DFT results

When C4H4N8 (P21/c) is measured, the volume is 10.18 Å³/atom (100 K, diffraction). According to SevenNet-l3i5+D3(BJ) (machine-learned potential), monoclinic C$_{4}$H$_{4}$N$_{8}$ (space group P2$_{1}$/c) (remark: doubtful: it relaxed to a cell whose proportions differ from the given one's by over 8%) has a mean atomic volume of 10.0 Å^3/atom.

At the DFT-PBEsol level, monoclinic Sn$_{3}$CoNi$_{3}$ (space group Cm) shows a density of states within about 0.2 eV of the Fermi energy of 0.818 states/eV per atom, a spin polarisation near the Fermi level of -33.53 % and a largest atomic spin magnetic moment of 1.253 μ_B.

At the DFT-r2SCAN level, monoclinic In$_{5}$Cu$_{2}$Ag (space group Cm) ((001) in-plane biaxial strain of -1.6%) (remark: doubtful: the k-mesh, or the interpolation on it, may be too coarse) shows a density of states within about 0.2 eV of the Fermi energy of 0.318 states/eV per atom.

At the DFT (LDA) level, orthorhombic Mn$_{3}$Mo (space group Cmcm) shows a density of states within about 0.2 eV of the Fermi energy of 1.301 states/eV per atom, a spin polarisation near the Fermi level of 59.59 % and a largest atomic spin magnetic moment of 2.164 μ_B.

According to DFT (LDA), cubic PdRhTi$_{6}$ (space group Pm-3) has a ΔH$_{f}$ of -0.42 eV/atom.

According to DFT-HSE06, rhombohedral Fe$_{2}$AsI (space group R3m) (at a pressure of 6 GPa) (remark: doubtful) has a net magnetization of 0.50 Bohr magnetons per atom.

At the rSCAN level, FeCoAs (space group P-62m) (remark: doubtful) shows a ΔH$_{f}$ of -0.08 eV/atom.

At the PBE0 level, CI3F (space group Pnma) (at 4.5 GPa) shows a theoretical band gap of 3.33 eV.

According to DFT-HSE06, orthorhombic Cd$_{2}$Hg$_{2}$S$_{3}$Se (space group Pmm2) has a theoretical band gap of 1.00 eV.

According to DFT-PBEsol, monoclinic SnSi$_{5}$N$_{8}$ (space group Pm) (+4.5% shear, axes [010] and [001]) has a strong optical absorption onset E$_{onset}$ at 10 μm⁻¹ of 4.243 eV, a reflectance at 589 nm of 15.00 %, a refractive index at 589 nm of 2.264, an extinction coefficient at 589 nm of 0.000, a refractive index at 193 nm of 2.749 and an extinction coefficient at 193 nm of 0.774.

According to DFT-HSE06, trigonal Al$_{3}$Pt$_{2}$ (space group P-3m1) (-2.4% uniaxial strain parallel to [0001]) has a theoretical band gap of 0.00 eV.

At the PET-OMat-S (machine-learned potential) level, AlMo2Mn (space group F-43m) (remark: not the ground state) shows a compression modulus of 156 GPa.